Simulation summary

[PET-OMAD-S (machine-learned potential)] ordered GeS₀.₂Se₀.₂Te₀.₆ (space group Cm, #8), +1% biaxial strain parallel to (001) (remark: without LO-TO splitting): highest zone-center phonon = 233 cm-1
[HSE] LaCo₄Al₃ (space group R-3m, #166): formation energy = -0.10 eV/atom
[GGA-PBEsol] YSi₂NbO₈ (space group I-4m2, #119): bulk modulus = 207 GPa
[r²SCAN] ordered MgSn₀.₅Ge₀.₅P₂ (space group I-4, #82): hole mass (harmonic mean over directions) = 0.337 m_e
[vdW-DF3-opt2] NbRh (space group P2/m, #10): volume = 15.6 Å³/atom [experiment: NbRh (P4/mmm): volume 15.38 Å³/atom (diffraction)]
[GGA-PBEsol] ordered LiIn₀.₇₅Ga₀.₂₅ (space group P4/mmm, #123) (remark: doubtful): density of states within about 0.2 eV of the Fermi level = 0.279 states/eV per atom
[r²SCAN] SrMgSF₂ (space group P4mm, #99): lattice constant a = 3.945 Å, lattice constant c = 5.586 Å, density = 3.476 g/cm³, mean distance to the nearest neighbour = 2.227 Å
[r2SCAN+D3(BJ)] InGaTe₅ (space group Cmc2₁, #36): electron effective mass = 0.30 m_e
[GLLB-SC] Sr₄PbSe₅ (space group I4/m, #87): hole mass (harmonic mean over directions) = 0.458 m_e
[GGA-PBEsol] HfPdCuGe₂ (space group I-4m2, #119): lowest optical phonon at the zone centre (negative if imaginary) = 88.49 cm⁻¹
[r²SCAN] LiLuTe₂ (space group R-3m, #166): lattice constant a = 4.275 Å, lattice constant c = 21.14 Å, density = 6.506 g/cm³, mean distance to the nearest neighbour = 3.029 Å
[HSE] BeZn₂Se₂Te (space group P3m1, #156): lattice constant a = 4.016 Å, lattice constant c = 9.822 Å, density = 5.147 g/cm³, mean distance to the nearest neighbour = 2.381 Å
[PET-OMAD-S+D3(BJ) (machine-learned potential)] ordered AgAl₀.₅Ga₀.₅O₂ (space group P-6m2, #187), superlattice with a 2 + 2 repeat: mean lattice thermal conductivity at 300 K = 27.39 W/(m K), lattice thermal conductivity across the c axis at 300 K = 30.09 W/(m K), lattice thermal conductivity along the c axis at 300 K = 22.00 W/(m K), mean lattice thermal conductivity at 300 K with a single isotope of each element = 27.76 W/(m K)
[LDA] AgInGa₄Te₄Se₄ (space group P-42m, #111): formation energy = -0.34 eV/atom
[PET-MAD-S 1.6 (machine-learned potential)] Pb₂SiGe₂C (space group P3m1, #156): shear modulus (Hill average) = 29.74 GPa, Young's modulus (Hill average) = 77.17 GPa, elastic constant C11 = 102.3 GPa, elastic constant C12 = 39.56 GPa, elastic constant C13 = 42.34 GPa, elastic constant C33 = 120.5 GPa
[optB88-vdW] NiAs-type aluminum arsenide (space group P6₃/mmc, #194), -1.2% biaxial strain parallel to (0001): density of states within about 0.2 eV of the Fermi level = 0.245 states/eV per atom, mean Fermi velocity = 5.584 10⁵ m/s, energy relative to the unstrained cell = 2.218 meV/atom, mean in-plane stress, positive in tension = -1.770 GPa
[r²SCAN] CaYbCo₄Ge₄ (space group Cmmm, #65) (remark: doubtful): density of states within about 0.4 eV of the Fermi level = 1.417 states/eV per atom
[PET-OMat-S (machine-learned potential)] ordered Hg₀.₅Cd₀.₅Se₀.₂₅Te₀.₇₅ (space group Amm2, #38) (remark: without LO-TO splitting): highest zone-center phonon = 156 cm-1
[GGA-PBEsol] ordered Rb₁.₅K₀.₅Se (space group P-4m2, #115): bulk modulus = 16 GPa
[rSCAN] PtCuSb2 (space group P-3m1), on the lattice of NiCuSb2: density of states within about 0.2 eV of the Fermi level = 0.314 states/eV per atom
[r²SCAN] CuInSSe (space group Cc): formation energy = -0.61 eV/atom
[WC] cadmium(II) oxide (space group Fm-3m, #225), (001) in-plane biaxial strain of +2.4%, no out-of-plane cell relaxation: density of states within about 0.2 eV of the Fermi level = 0.230 states/eV per atom, mean Fermi velocity = 2.231 10⁵ m/s
[r²SCAN] ordered Ba₀.₅Sr₀.₅Bi₅ (space group C2/m, #12) (remark: doubtful: it relaxed to a cell whose proportions differ from the given one's by over 8%; without LO-TO splitting): highest zone-center phonon = 129 cm-1
[GGA-PBEsol] In₃As₂N (space group I-4m2, #119): shear modulus (Hill average) = 27.28 GPa, Young's modulus (Hill average) = 72.66 GPa, elastic constant C11 = 117.7 GPa, elastic constant C12 = 45.15 GPa, elastic constant C13 = 59.20 GPa, elastic constant C33 = 88.13 GPa
[rev-vdW-DF2] PtIr₂Cu (space group P4/mmm, #123): volume = 14.0 Å³/atom
[r²SCAN] CsVBr₆ (space group C2/m, #12): lowest optical phonon at the zone centre (negative if imaginary) = 27.32 cm⁻¹
[MACE-MPA-0 (machine-learned potential)] OsAlO₄ (space group P2₁/c, #14): volume = 10.0 Å³/atom
[PBEsol+U] Cs2VMnF6 (space group Fm-3m): electron effective mass = 0.45 m_e
[vdW-DF-C09] OsBiSb (space group Pmn2₁, #31): volume = 23.0 Å³/atom
[r2SCAN+rVV10] Ga₂Se₂Te (space group R-3m, #166): density = 5.981 g/cm³, mean distance to the nearest neighbour = 2.589 Å, lattice constant a = 3.777 Å, lattice constant c = 28.66 Å, mean distance from the Ga site to its 6 nearest neighbours = 2.730 Å
[LDA] HfZr4Se10 (space group P-3m1), +3% uniaxial strain along [11-20]: theoretical smallest direct gap = 0.739 eV
[B3LYP+SOC] W2MoS5Te (space group Cm): theoretical smallest direct gap = 2.220 eV